Computed values

r2SCAN+U gives LaCrSbO6 (C2) a calculated bandgap of 1.19 eV.
HSE06+D3 gives Sn$_2$P$_2$Se$_6$ (#148) a calculated bandgap of 1.39 eV. As measured, Sn2P2Se6 (Pc) has a band gap of 2.0 eV (77 K).
HSE06 predicts that Be$_5$Cl$_4$F$_6$ (#81) has a calculated bandgap of 7.88 eV.
PBE0 gives NaLi$_2$AlF$_6$ (#45) a calculated bandgap of 10.36 eV.
r2SCAN gives BiAuO2 (C2/c) a calculated bandgap of 1.41 eV.
HSE06 predicts that Li$_{11}$P$_2$S$_9$Cl$_3$ (#1) has a calculated bandgap of 3.43 eV.
r2SCAN predicts that HfOs$_2$ Laves phase has a calculated bandgap of 0.00 eV. When HfOs2 (P63/mmc) is measured, the band gap is 0 eV (a metal, no gap).
HSE06 gives Mg$_5$ZnP$_2$N$_2$ (#97) a calculated bandgap of 2.10 eV.